DFT results

With r²SCAN, we obtain for a (2 1 1)-oriented PdAl2 surface in Fm-3m, No. 225 a work function φ of 4.19 eV.

Calculations on (C4H4N2)(C2I2) in P-1, No. 2 with diffusion Monte Carlo on cohesion (with LDA's fixed nodes, against r2SCAN+rVV10) yield a cohesive energy correction ΔE_coh from diffusion quantum Monte Carlo of -0.03 eV per atom.

With HSE06, we obtain for Sr2P2S6 in P2_1/c, No. 14 a theoretical direct gap Eg^dir of 4.31 eV, a calculated density of 2.92 g cm⁻³ and a decomposition energy ΔEd (compound minus competing phases) of -46 meV atom⁻¹.

Calculations on Gd3ReO7 in Cmcm, No. 63 with HSE06 yield a theoretical direct gap Eg^dir of 1.66 eV.

Calculations on Sr3Ni4In4 in I-43m, No. 217 (temperature: 300) with r²SCAN yield a four-phonon scattering fraction for heat-carrying modes at 300 K from the Boltzmann transport equation with r2SCAN of 6.5 %.

With r2SCAN+rVV10, we obtain for a (11-20)-oriented CdAl4Sb4S surface in R3m, No. 160 an ionization potential (IP) of 5.24 eV.

With HSE06, we obtain for Ta2SbO6F in Imma, No. 74 a theoretical direct gap Eg^dir of 3.53 eV and a theoretical band gap with SOC of 3.29 eV.

Calculations on ordered CuIn0.5Al0.5S2 in I-4, No. 82 (wavelength: 589) with HSE06 with independent particles, at long wavelengths yield a long-wavelength refractive index (HSE06-IPA) of 2.41 and a zero-frequency IPA birefringence from the HSE06 band structure of 0.012.

Calculations on TiPdSi in Pnma with r²SCAN yield a volume per atom of 14.7 A^3/atom.

Calculations on Ac3SnI3 in I4_132, No. 214 (compare: elements) with PBEsol yield a PBEsol band gap of 0.00 eV.

Calculations on a (1 1 0)-oriented SrCaMnO4 surface in I4mm, No. 107 with r²SCAN yield a surface energy γ of 1.11 J m-2.

With r²SCAN, we obtain for L12 Mn3Sb a shear modulus G of 43 GPa and a Young's modulus of elasticity of 106 GPa.

Calculations on NaBaNb2O6 in P4/mmm with PBEsol+DMFT at 600 K, paramagnetic yield a ratio of the DMFT effective mass to the band mass of 1.15, a DMFT Sommerfeld coefficient Cel/T per formula unit of 6.2 mJ/(mol K²), a largest unscreened (instantaneous) local moment along one axis within DMFT of 1.42 μ_B, a DMFT long-time local moment along one axis in the paramagnetic state, maximum over sites of 0.11 μ_B and a DMFT gap in the paramagnetic phase of 0.0 eV.

Calculations on Zr2MnFe3 in P63/mmc with r²SCAN yield an E_form of -0.17 eV per atom.

Calculations on InN in F-43m with r2SCAN+rVV10 yield a calculated density of 6.91 g cm⁻³, a decomposition energy ΔEd (compound minus competing phases) of 13 meV atom⁻¹, a cohesive energy (E_coh) of 3.86 eV per atom and a density of states at the Fermi level of 0.00 per eV per atom. As measured, InN (F-43m) has a density of 6.97 g/cm³ (cubic, X-ray). As measured, InN (P63mc) has a cohesive energy of 3.86 eV per atom (heats of formation).

With the RPA on the volume (on r2SCAN's orbitals), we obtain for Sc2GeTe4 in C2/m a V_RPA of 29.40 A^3/atom.

With r2SCAN+U, we obtain for lithium chromate(V) in Pmn2_1, No. 31 an E_form of -2.17 eV per atom.

With HSE06, we obtain for SbB3O6 in C2 a theoretical direct gap Eg^dir of 5.85 eV.

With r2SCAN+DMFT at 600 K, paramagnetic, we obtain for Cs6Ni5F16 in Cmce, No. 64 a largest unscreened (instantaneous) local moment along one axis within DMFT of 1.95 μ_B, a DMFT long-time local moment along one axis in the paramagnetic state, maximum over sites of 1.94 μ_B and an Eg (DMFT, paramagnetic) of 7.95 eV.

With r²SCAN, we obtain for HfAl4C4 in P-3m1, No. 164 a calculated density of 5.28 g cm⁻³, a decomposition energy ΔEd (compound minus competing phases) of 15 meV atom⁻¹, a cohesive energy (E_coh) of 6.09 eV per atom and a density of states at the Fermi level of 0.03 per eV per atom.

Calculations on Sc2IrGe2 in C2/m with r²SCAN yield a calculated density of 7.83 g cm⁻³, a decomposition energy ΔEd (compound minus competing phases) of 25 meV atom⁻¹, a cohesive energy (E_coh) of 5.54 eV per atom and a density of states at the Fermi level of 0.41 per eV per atom.

Calculations on LaRuSi2 in Cmcm, No. 63 (spin polarisation off) with r²SCAN yield a volume per atom of 19.4 A^3/atom.

With r2SCAN+rVV10, we obtain for Pb9TiO11 in P4, No. 75 a calculated density of 9.11 g cm⁻³, a decomposition energy ΔEd (compound minus competing phases) of 64 meV atom⁻¹ and a cohesive energy (E_coh) of 4.58 eV per atom.

With r²SCAN, we obtain for Mn2Rh3Al in Cmmm, No. 65 an E_form of -0.70 eV per atom.

Calculations on a (1 0 2)-oriented Ti2NbPd surface in P4/mmm, No. 123 with r²SCAN yield a surface energy γ of 2.01 J m-2.

With the RPA on formation and cohesion (on r2SCAN's orbitals), we obtain for Fe3Ni2 in P4/mmm a cohesive energy in the random-phase approximation of 4.29 eV per atom and a ΔEf^RPA of -0.059 eV per atom.

With r2SCAN+rVV10, we obtain for PbTi(BO3)2 in R-3, No. 148 a bulk modulus B of 128 GPa.

With r²SCAN, we obtain for YCo2Ga3 in Cmcm, No. 63 a calculated density of 7.37 g cm⁻³, a decomposition energy ΔEd (compound minus competing phases) of 53 meV atom⁻¹, a cohesive energy (E_coh) of 4.09 eV per atom and a density of states at the Fermi level of 0.52 per eV per atom.

Calculations on aluminum orthoarsenate in I-4, No. 82 with diffusion Monte Carlo on cohesion (with LDA's fixed nodes, against r2SCAN) yield a cohesive energy correction ΔE_coh from diffusion quantum Monte Carlo of 0.09 eV per atom.

With r²SCAN, we obtain for the (001) surface of SrReO4 in Pbcn (remark: perhaps lowered by a distortion) a surface energy γ of 0.57 J m-2.

Calculations on cubic K2Sn2O3 with r²SCAN yield a volume per atom of 20.9 A^3/atom. As measured, K2Sn2O3 (R-3m) has a volume of 21.28 Å³/atom (diffraction).

Calculations on Ni2PbGe in Pbcm, No. 57 with r²SCAN yield an E_form of -0.08 eV per atom.